RhTi in P4/mmm by MACE-MPA-0 (machine-learned potential) -> V/N 14.9 A^3/atom; vs experiment: volume = 14.95 Å³/atom (diffraction)
Sb5Sc6Te (0 1 0) surface in C2/m, 12.3 Å film by PBEsol -> computed VBM–CBM gap 0.00 eV
CuI, neutral I-on-Cu antisite in a sheet, 36-atom cell, I-rich by PET-OMat-S (machine-learned potential) (remark: doubtful: a label or description may not fit the structure that was computed) -> formation enthalpy -0.28 eV
Hg5SSeTe3 in Cm, Cl dopant on a Te site (site 3 of 3), 1 in 9 by B3LYP (remark: doubtful) -> total magnetic moment per cell 0.000 μ_B, maximum local spin moment 0.000 μ_B
AgAuCu2 in P4/mmm, neutral Cu monovacancy, 32-atom cell, from the pure elements by TM (remark: doubtful: it includes the strain energy of another functional's geometry) -> formation enthalpy 0.92 eV
PtTaTe5 in Cmcm, neutral H interstitial, 42-atom cell, from the pure elements by r2SCAN+rVV10 (remark: doubtful: it includes the strain energy of another functional's geometry) -> formation enthalpy 0.86 eV
BaBi4O6Br2 in I4/mmm, neutral Bi vacancy (site 2 of 2), 26-atom cell by HISS -> electronic density of states near the Fermi level (within about 0.4 eV) 0.107 states/eV per atom
V3Ru5 in Pbam, (100) surface, 13.0 Å film by r²SCAN -> electronic density of states near the Fermi level (within about 0.2 eV) 0.627 states/eV per atom
AgNaRaS4Si in C2 by PBEsol -> crystal density 4.493 g cm⁻³, mean nearest-neighbour distance 2.411 Å, average distance between Ag and its 2 nearest neighbours 2.540 Å, average distance between Na and its 2 nearest neighbours 2.752 Å
MgCdSeTe in Cc, neutral Se vacancy, 32-atom cell by DD-RSH-CAM -> computed largest Eg near the Fermi energy 2.542 eV, computed HOMO-LUMO energy gap ΔEHL 2.542 eV
HoAu2Si2 in I4/mmm by r²SCAN -> magnetization M 0.76 μ_B/atom
CdHgS6Zn4 in P3m1 by TASK -> computed largest Eg near the Fermi energy 2.156 eV, computed HOMO-LUMO energy gap ΔEHL 2.156 eV